{"compound": "tetragonal Ba2LaCu2TaO8", "space_group": "P4/mmm, no. 123", "method": "r2SCAN", "volume [A^3/atom]": 13.6, "measured": "volume = 13.55 Å³/atom (diffraction)"}
{"compound": "tetragonal Hf2CN", "space_group": "P4/mmm, no. 123", "method": "r2SCAN", "volume [A^3/atom]": 12.0}
{"compound": "monoclinic Ag2InGaO4", "space_group": "P2/m, no. 10", "method": "HSE06", "volume [A^3/atom]": 13.4}
{"compound": "Mg2ZnAs2", "space_group": "P3m1", "method": "r2SCAN+rVV10", "volume [A^3/atom]": 19.8}